Calculated properties

hexagonal Ir$_{3}$Mo (P6$_{3}$/mmc)
functional: DFT-r2SCAN
unit-cell edge length a: 5.503 angstrom
cell length c: 4.387 angstrom
density ρ: 19.41 g/cm^3
average nearest-neighbour interatomic distance: 2.707 angstrom
observed: a = 5.487, c = 4.385 Å (MgCd3 type)

rhombohedral AlCo$_{3}$Zr$_{2}$ (R$\bar{3}$m)
functional: DFT-r2SCAN
unit-cell edge length a: 5.043 angstrom
cell length c: 11.58 angstrom
density ρ: 7.545 g/cm^3
average nearest-neighbour interatomic distance: 2.554 angstrom
mean bond length at the Zr site for 16-fold coordination: 2.928 angstrom

monoclinic LaAg$_{5}$Ba$_{2}$Se$_{5}$S (Cm), +1% (010) biaxial strain
functional: DFT-r2SCAN
unit-cell edge length a: 14.56 angstrom
unit-cell parameter b: 4.364 angstrom
cell length c: 11.70 angstrom
density ρ: 6.179 g/cm^3
average nearest-neighbour interatomic distance: 2.748 angstrom
shortest Ba–neighbor distance in the first coordination shell: 3.297 angstrom

monoclinic Pt$_{2}$P$_{3}$N (P2$_{1}$), uniaxial strain ε = -3% along [010]
functional: DFT-r2SCAN
unit-cell edge length a: 5.567 angstrom
unit-cell parameter b: 5.371 angstrom
cell length c: 5.603 angstrom
density ρ: 9.856 g/cm^3
average nearest-neighbour interatomic distance: 2.023 angstrom
shortest Pt–neighbor distance in the first coordination shell: 2.269 angstrom

D019 Al$_{3}$Y (P6$_{3}$/mmc)
functional: DFT-r2SCAN
unit-cell edge length a: 6.318 angstrom
cell length c: 4.540 angstrom
density ρ: 3.594 g/cm^3
average nearest-neighbour interatomic distance: 2.828 angstrom
closest interatomic contact involving aluminum: 2.749 angstrom
observed: a = 6.276, c = 4.582 Å; Al3Y (hexagonal, high-temperature): density 3.6 g/cm³

tetragonal Nb$_{2}$Ti$_{2}$CN$_{3}$ (P4mm)
functional: DFT-r2SCAN
unit-cell edge length a: 3.080 angstrom
cell length c: 8.685 angstrom
density ρ: 6.762 g/cm^3
average nearest-neighbour interatomic distance: 2.125 angstrom

33R-SiC, +0.5% (11$\bar{2}$0) biaxial strain
functional: DFT-PBEsol
unit-cell edge length a: 3.089 angstrom
cell length c: 83.51 angstrom
density ρ: 3.195 g/cm^3
average nearest-neighbour interatomic distance: 1.888 angstrom
shortest C–neighbor distance in the first coordination shell: 1.887 angstrom
distance from C to its farthest first-shell neighbor: 1.902 angstrom
observed: unstrained SiC (33R, R3m): a = 3.08, c = 83.1 Å; unstrained SiC (hexagonal or cubic): density 3.217 g/cm³

tetragonal Cu$_{2}$V$_{3}$ (I4/mmm), at 6 GPa
functional: DFT-r2SCAN
unit-cell edge length a: 2.981 angstrom
cell length c: 13.70 angstrom
density ρ: 7.636 g/cm^3
average nearest-neighbour interatomic distance: 2.492 angstrom
shortest V–neighbor distance in the first coordination shell: 2.518 angstrom
distance from V to its farthest first-shell neighbor: 2.981 angstrom

hexagonal Ga$_{2}$FeSi (P6$_{3}$/mmc), -3.6% (0001) biaxial strain
functional: DFT-r2SCAN
unit-cell edge length a: 3.831 angstrom
cell length c: 8.042 angstrom
density ρ: 7.258 g/cm^3
average nearest-neighbour interatomic distance: 2.384 angstrom
shortest Fe–neighbor distance in the first coordination shell: 2.212 angstrom
distance from Fe to its farthest first-shell neighbor: 2.652 angstrom

tetragonal CdAg$_{2}$Se$_{4}$ (I4$_{1}$/a)
functional: DFT-r2SCAN
remark: doubtful: the cell's symmetry or starting geometry may have kept it from a lower structure
unit-cell edge length a: 7.099 angstrom
cell length c: 12.86 angstrom
density ρ: 6.602 g/cm^3
average nearest-neighbour interatomic distance: 2.553 angstrom
shortest Ag–neighbor distance in the first coordination shell: 2.507 angstrom
distance from Ag to its farthest first-shell neighbor: 2.538 angstrom

tetragonal Al$_{3}$P$_{2}$As (P$\bar{4}$m2)
functional: DFT-r2SCAN
unit-cell edge length a: 3.919 angstrom
cell length c: 16.60 angstrom
density ρ: 2.837 g/cm^3
average nearest-neighbour interatomic distance: 2.394 angstrom
shortest Al–neighbor distance in the first coordination shell: 2.379 angstrom
distance from Al to its farthest first-shell neighbor: 2.437 angstrom

tetragonal PtSrGe$_{3}$ (I4mm), uniaxial strain ε = +3.6% along [001]
functional: DFT-r2SCAN
unit-cell edge length a: 4.459 angstrom
cell length c: 10.47 angstrom
density ρ: 7.983 g/cm^3
average nearest-neighbour interatomic distance: 2.671 angstrom
shortest Pt–neighbor distance in the first coordination shell: 2.507 angstrom
distance from Pt to its farthest first-shell neighbor: 2.517 angstrom
observed: unstrained PtSrGe3 (BaNiSn3 type, I4mm): a = 4.486, c = 10.136 Å (powder, X-ray Rietveld refinement)

trigonal VMoS$_{2}$Se$_{2}$ (P3m1), at 1 GPa
functional: r²SCAN+D3(BJ)
unit-cell edge length a: 3.229 angstrom
cell length c: 12.32 angstrom
density ρ: 5.508 g/cm^3
average nearest-neighbour interatomic distance: 2.416 angstrom
shortest Se–neighbor distance in the first coordination shell: 2.480 angstrom
distance from Se to its farthest first-shell neighbor: 2.516 angstrom

InAlSb2 (R3m), -0.8% uniaxial strain along [11-20]
functional: DFT-HSE06
unit-cell edge length a: 4.493 angstrom
cell length c: 44.16 angstrom
density ρ: 5.000 g/cm^3
average nearest-neighbour interatomic distance: 2.719 angstrom
shortest Sb–neighbor distance in the first coordination shell: 2.664 angstrom
distance from Sb to its farthest first-shell neighbor: 2.832 angstrom

monoclinic Sn$_{5}$Si$_{7}$ (Cm), at 1.5 GPa
functional: DFT-PBEsol
unit-cell edge length a: 11.50 angstrom
unit-cell parameter b: 4.062 angstrom
cell length c: 13.63 angstrom
density ρ: 4.139 g/cm^3
average nearest-neighbour interatomic distance: 2.440 angstrom
shortest Si–neighbor distance in the first coordination shell: 2.330 angstrom

hexagonal InHf$_{4}$PC$_{2}$ (P$\bar{6}$m2)
functional: DFT-r2SCAN
unit-cell edge length a: 3.367 angstrom
cell length c: 13.37 angstrom
density ρ: 11.18 g/cm^3
average nearest-neighbour interatomic distance: 2.441 angstrom

tetragonal Bi$_{3}$O$_{4}$I (P4/mmm)
functional: DFT-r2SCAN
unit-cell edge length a: 3.979 angstrom
cell length c: 9.757 angstrom
density ρ: 8.792 g/cm^3
average nearest-neighbour interatomic distance: 2.457 angstrom

2H-CuScO$_{2}$, at 7.5 GPa
functional: DFT-r2SCAN
unit-cell edge length a: 3.157 angstrom
cell length c: 11.33 angstrom
density ρ: 4.771 g/cm^3
average nearest-neighbour interatomic distance: 1.879 angstrom
shortest Sc–neighbor distance in the first coordination shell: 2.091 angstrom
distance from Sc to its farthest first-shell neighbor: 2.091 angstrom
observed: CuScO2 (P63/mmc) at ambient pressure: a = 3.216, c = 11.409 Å (11 K, diffraction)

YRuCu (Imma), +1% biaxial strain in the (001) plane
functional: DFT-r2SCAN
unit-cell edge length a: 5.133 angstrom
unit-cell parameter b: 5.203 angstrom
cell length c: 7.684 angstrom
density ρ: 8.207 g/cm^3
average nearest-neighbour interatomic distance: 2.736 angstrom
shortest Ru–neighbor distance in the first coordination shell: 2.601 angstrom

tetragonal Rh$_{3}$Ir (P4/mmm)
functional: DFT-r2SCAN
unit-cell edge length a: 2.695 angstrom
cell length c: 7.620 angstrom
density ρ: 15.03 g/cm^3
average nearest-neighbour interatomic distance: 2.690 angstrom

NaAgO2 (C2/m)
functional: DFT-HSE06
unit-cell edge length a: 6.520 angstrom
unit-cell parameter b: 2.964 angstrom
cell length c: 6.262 angstrom
density ρ: 5.127 g/cm^3
average nearest-neighbour interatomic distance: 2.101 angstrom
β (conventional cell): 119.3 degrees

rhombohedral CaPS$_{3}$ (R$\bar{3}$)
functional: HSE06+D3
unit-cell edge length a: 6.501 angstrom
cell length c: 19.89 angstrom
density ρ: 2.289 g/cm^3
average nearest-neighbour interatomic distance: 2.184 angstrom
mean bond length at the P site for 4-fold coordination: 2.065 angstrom

orthorhombic SnTiS$_{4}$ (P222$_{1}$)
functional: DFT-r2SCAN
unit-cell edge length a: 5.687 angstrom
unit-cell parameter b: 10.10 angstrom
cell length c: 5.665 angstrom
density ρ: 3.008 g/cm^3
average nearest-neighbour interatomic distance: 2.319 angstrom

tetragonal InZnTiHf (P4mm)
functional: DFT-r2SCAN
unit-cell edge length a: 2.983 angstrom
cell length c: 8.233 angstrom
density ρ: 9.214 g/cm^3
average nearest-neighbour interatomic distance: 2.841 angstrom

Ti2RuRh (Fm-3m)
functional: DFT-r2SCAN
unit-cell edge length a: 6.157 angstrom
density ρ: 8.530 g/cm^3
average nearest-neighbour interatomic distance: 2.666 angstrom

hexagonal SnTaSe$_{2}$ (P$\bar{6}$m2)
functional: DFT-r2SCAN
unit-cell edge length a: 3.437 angstrom
cell length c: 9.242 angstrom
density ρ: 8.038 g/cm^3
average nearest-neighbour interatomic distance: 2.681 angstrom
shortest Ta–neighbor distance in the first coordination shell: 2.587 angstrom
distance from Ta to its farthest first-shell neighbor: 2.587 angstrom

tetragonal RbCsBr$_{2}$F$_{2}$ (I4mm), at 3 GPa
functional: DFT-r2SCAN
unit-cell edge length a: 3.996 angstrom
cell length c: 19.48 angstrom
density ρ: 4.442 g/cm^3
average nearest-neighbour interatomic distance: 2.528 angstrom
shortest Br–neighbor distance in the first coordination shell: 2.329 angstrom
distance from Br to its farthest first-shell neighbor: 2.631 angstrom

monoclinic Cu$_{2}$Lu$_{2}$Sr$_{2}$Se$_{3}$S$_{3}$ (Cm)
functional: DFT-r2SCAN
unit-cell edge length a: 13.27 angstrom
unit-cell parameter b: 3.961 angstrom
cell length c: 10.24 angstrom
density ρ: 6.079 g/cm^3
average nearest-neighbour interatomic distance: 2.533 angstrom
β (conventional cell): 91.06 degrees

orthorhombic ZnSnBaSb$_{2}$ (Cmc2$_{1}$), at 3 GPa
functional: DFT-r2SCAN
unit-cell edge length a: 4.711 angstrom
unit-cell parameter b: 17.38 angstrom
cell length c: 7.206 angstrom
density ρ: 6.360 g/cm^3
average nearest-neighbour interatomic distance: 2.920 angstrom
shortest Sn–neighbor distance in the first coordination shell: 2.937 angstrom

Be4Te3Se (Amm2), +2% biaxial strain in the (010) plane
functional: DFT-HSE06
unit-cell edge length a: 3.990 angstrom
unit-cell parameter b: 9.428 angstrom
cell length c: 9.572 angstrom
density ρ: 4.591 g/cm^3
average nearest-neighbour interatomic distance: 2.360 angstrom
shortest Be–neighbor distance in the first coordination shell: 2.292 angstrom

Pb2CdSnTe4 (R3m)
functional: DFT-PBEsol
unit-cell edge length a: 4.464 angstrom
cell length c: 43.34 angstrom
density ρ: 7.700 g/cm^3
average nearest-neighbour interatomic distance: 3.119 angstrom

rhombohedral In$_{4}$GaAs$_{3}$P$_{2}$ (R3m), at 2 GPa
functional: DFT-r2SCAN
unit-cell edge length a: 4.156 angstrom
cell length c: 51.14 angstrom
density ρ: 5.312 g/cm^3
average nearest-neighbour interatomic distance: 2.523 angstrom
shortest Ga–neighbor distance in the first coordination shell: 2.429 angstrom
distance from Ga to its farthest first-shell neighbor: 2.488 angstrom